Calculated properties

With PET-OMAD-S (machine-learned potential), we obtain for Nb3Al5 (Cmmm) a shear modulus (VRH average) of 69.48 GPa, an E_VRH of 176.7 GPa, an isotropic Poisson ratio (VRH) of 0.272, a speed of sound (longitudinal, polycrystalline) of 6.449 km s⁻¹, a polycrystalline transverse sound velocity of 3.611 km s⁻¹ and an elastic-constant Debye temperature TD of 473.8 K.
With MACE-MPA-0 (machine-learned potential), we obtain for CuInLa₂ (Fm-3m) a shear modulus (VRH average) of 14.79 GPa, an E_VRH of 40.28 GPa, a second-order elastic constant C11 of 60.77 GPa, a second-order elastic constant C12 of 42.32 GPa, a second-order elastic constant C44 of 20.30 GPa and an isotropic Poisson ratio (VRH) of 0.361.
With GGA-PBEsol, we obtain for Bi₂Cs₂SrZn (P-4m2) a shear modulus (VRH average) of 6.78 GPa, an E_VRH of 17.93 GPa, a second-order elastic constant C11 of 29.04 GPa, a second-order elastic constant C12 of 14.53 GPa and a second-order elastic constant C13 of 10.60 GPa.
Calculations on Al₂TaTi₃W₆ (Imm2) with MACE-MPA-0 (machine-learned potential) yield a shear modulus (VRH average) of 77.79 GPa, an E_VRH of 206.3 GPa, a maximum phonon frequency at Γ (simulation cell) of 307.1 cm⁻¹, a ΔH_mix relative to TaW₂Ti (Imm2) and AlW₂Ti (Imm2) of 10.92 meV atom⁻¹, an isotropic Poisson ratio (VRH) of 0.326 and a speed of sound (longitudinal, polycrystalline) of 4.852 km s⁻¹.
With GGA-PBEsol, we obtain for Cu₂GeMgSeTe₃ (Cm) a shear modulus (VRH average) of 20.30 GPa, an E_VRH of 54.14 GPa, an isotropic Poisson ratio (VRH) of 0.333, a speed of sound (longitudinal, polycrystalline) of 3.877 km s⁻¹, a polycrystalline transverse sound velocity of 1.939 km s⁻¹ and an elastic-constant Debye temperature TD of 217.6 K.
With rev-vdW-DF2, we obtain for CsCuC2 (P4/mmm) a shear modulus (VRH average) of 13.02 GPa, an E_VRH of 33.97 GPa, a second-order elastic constant C11 of 25.38 GPa, a second-order elastic constant C12 of 14.88 GPa and a second-order elastic constant C13 of 0.22 GPa.
Calculations on AgSSeY (P3m1) ((1,1) superlattice) with PET-OMAD-S (machine-learned potential) yield a shear modulus (VRH average) of 16.94 GPa, an E_VRH of 46.61 GPa, a second-order elastic constant C11 of 100.5 GPa, a second-order elastic constant C12 of 42.05 GPa, a second-order elastic constant C13 of 45.41 GPa and a second-order elastic constant C33 of 94.51 GPa.
With GGA-PBEsol, we obtain for Ba3HfZr2O9 (P-3m1) a shear modulus (VRH average) of 100.5 GPa, an E_VRH of 250.8 GPa, a second-order elastic constant C11 of 294.0 GPa, a second-order elastic constant C12 of 94.79 GPa and a second-order elastic constant C13 of 106.8 GPa.
With PET-OMat-S (machine-learned potential), we obtain for AgHfNi (I4mm) a shear modulus (VRH average) of 51.87 GPa, an E_VRH of 137.5 GPa, a second-order elastic constant C11 of 173.8 GPa, a second-order elastic constant C12 of 126.6 GPa, a second-order elastic constant C13 of 96.82 GPa and a second-order elastic constant C33 of 195.7 GPa.
Calculations on Nowotny–Juza lithium zinc phosphide with GGA-PBEsol yield a shear modulus (VRH average) of 55.78 GPa, an E_VRH of 132.8 GPa, a second-order elastic constant C11 of 136.9 GPa, a second-order elastic constant C12 of 38.76 GPa and a second-order elastic constant C44 of 60.76 GPa.
Calculations on In4AlN5 (I-4m2) with GFN1-xTB (tight binding) yield a shear modulus (VRH average) of 32.36 GPa, an E_VRH of 85.61 GPa, a second-order elastic constant C11 of 133.1 GPa, a second-order elastic constant C12 of 51.41 GPa, a second-order elastic constant C13 of 63.91 GPa and a second-order elastic constant C33 of 102.6 GPa.
With GGA-PBEsol, we obtain for cotunnite-type PbBr2 (Pnma) (at 2 GPa) a shear modulus (VRH average) of 11.52 GPa, an E_VRH of 31.40 GPa, an isotropic Poisson ratio (VRH) of 0.363, a speed of sound (longitudinal, polycrystalline) of 2.708 km s⁻¹ and a polycrystalline transverse sound velocity of 1.257 km s⁻¹.
Calculations on MgSbZr (P4/nmm) with PET-OMAD-S (machine-learned potential) yield a shear modulus (VRH average) of 30.97 GPa, an E_VRH of 80.85 GPa, a second-order elastic constant C11 of 93.01 GPa, a second-order elastic constant C12 of 59.86 GPa, a second-order elastic constant C13 of 42.44 GPa and a second-order elastic constant C33 of 153.3 GPa.
Calculations on CaPbTe2 (P4/mmm) with PET-MAD-S 1.6 (machine-learned potential) yield a shear modulus (VRH average) of 23.09 GPa, an E_VRH of 58.21 GPa, a second-order elastic constant C11 of 72.06 GPa, a second-order elastic constant C12 of 40.29 GPa, a second-order elastic constant C13 of 11.15 GPa and a second-order elastic constant C33 of 95.79 GPa.
With PET-OMat-S+D3(BJ) (machine-learned potential), we obtain for HfSe₆SnZr (P312) a shear modulus (VRH average) of 21.79 GPa, an E_VRH of 54.96 GPa, a second-order elastic constant C11 of 97.89 GPa, a second-order elastic constant C12 of 34.77 GPa, a second-order elastic constant C13 of 15.58 GPa and a second-order elastic constant C33 of 47.02 GPa.
With PET-OMAD-S (machine-learned potential), we obtain for SrO (strontium oxide) (P6₃/mmc) (from an initial WZ structure) a shear modulus (VRH average) of 24.61 GPa, an E_VRH of 66.48 GPa, an energy difference ΔE vs. the rock salt (B1) structure of 69.53 meV atom⁻¹ and an isotropic Poisson ratio (VRH) of 0.350. When SrO (Fm-3m) is measured, the shear modulus is 58.7 GPa and the Poisson's ratio is 0.235 (isotropic average of measured elastic constants). When SrO (cubic, Fm-3m) is measured, the Young's modulus is 143 GPa (polycrystal, 293 K).
With rVV10, we obtain for Se₂SnZn (Pmmn) a shear modulus (VRH average) of 13.82 GPa, an E_VRH of 35.82 GPa and an isotropic Poisson ratio (VRH) of 0.296.
Calculations on CsF₅RbSb (Amm2) with PET-MAD-S 1.6 (machine-learned potential) yield a shear modulus (VRH average) of 9.03 GPa, an E_VRH of 23.92 GPa, a maximum phonon frequency at Γ (simulation cell) of 530.1 cm⁻¹, a ΔH_mix relative to Rb₂SbF₅ (Cmcm) and Cs₂SbF₅ (Cmcm) of 6.368 meV atom⁻¹, an isotropic Poisson ratio (VRH) of 0.325 and a speed of sound (longitudinal, polycrystalline) of 2.784 km s⁻¹.
With MACE-MPA-0 (machine-learned potential), we obtain for Nb₈TaW (P-1) a shear modulus (VRH average) of 20.55 GPa, an E_VRH of 59.47 GPa, a maximum phonon frequency at Γ (simulation cell) of 214.9 cm⁻¹, a ΔH_mix relative to WNb₄ (C2/m) and TaNb₄ (C2/m) of -5.777 meV atom⁻¹, an isotropic Poisson ratio (VRH) of 0.447 and a speed of sound (longitudinal, polycrystalline) of 4.592 km s⁻¹.
Calculations on Cl₄Li₂Mg (Cmmm) with PET-OMat-S (machine-learned potential) yield a shear modulus (VRH average) of 13.71 GPa, an E_VRH of 34.57 GPa, a maximum phonon frequency at Γ (simulation cell) of 365.6 cm⁻¹, an isotropic Poisson ratio (VRH) of 0.261, a speed of sound (longitudinal, polycrystalline) of 4.459 km s⁻¹ and a polycrystalline transverse sound velocity of 2.535 km s⁻¹.
With PET-OMat-S (machine-learned potential), we obtain for AgBa₂Sr₂ (P4/mmm) a shear modulus (VRH average) of 7.40 GPa, an E_VRH of 18.79 GPa, a second-order elastic constant C11 of 25.03 GPa, a second-order elastic constant C12 of 9.27 GPa, a second-order elastic constant C13 of 6.69 GPa and a second-order elastic constant C33 of 27.32 GPa.
With PET-OMAD-S (machine-learned potential), we obtain for hexagonal lithium phosphide (P6₃/mmc) a shear modulus (VRH average) of 34.18 GPa, an E_VRH of 79.71 GPa, a second-order elastic constant C11 of 98.85 GPa, a second-order elastic constant C12 of 21.87 GPa, a second-order elastic constant C13 of 1.82 GPa and a second-order elastic constant C33 of 109.7 GPa.
With PET-OMat-S (machine-learned potential), we obtain for La2GaAl2Ge (P-6m2) a shear modulus (VRH average) of 53.06 GPa, an E_VRH of 126.1 GPa, a second-order elastic constant C11 of 144.8 GPa, a second-order elastic constant C12 of 41.47 GPa, a second-order elastic constant C13 of 34.55 GPa and a second-order elastic constant C33 of 104.1 GPa.
Calculations on Pb₂S₅SeZr (P3m1) with rVV10 yield a shear modulus (VRH average) of 11.87 GPa, an E_VRH of 32.02 GPa, a second-order elastic constant C11 of 89.66 GPa, a second-order elastic constant C12 of 26.76 GPa, a second-order elastic constant C13 of 24.09 GPa and a second-order elastic constant C33 of 31.85 GPa.